DFT results

| Compound | Symmetry | System | Functional | Remark | ΔH_f [eV per atom] | observed |
|---|---|---|---|---|---|---|
| ordered Zr0.5Ti0.5Te2 | C2/m | - | rev-vdW-DF2 | - | -0.79 | - |
| ordered Y3Ru2Zn0.5Cd0.5 | P4/mmm | 2 + 2 superlattice | WC | doubtful: it includes the strain energy of another functional's geometry | -0.36 | - |
| full-Heusler Co2TiSi | - | - | RPA@PBEsol | doubtful: it includes the strain energy of another functional's geometry | -0.56 | formation enthalpy = -245.6 kJ/mol (powder, 298 K, high-temperature direct synthesis calorimetry) |
| ordered ZrNbAl0.5Ga0.5 | P4mm | 1 + 1 superlattice | SG4 | - | -0.39 | - |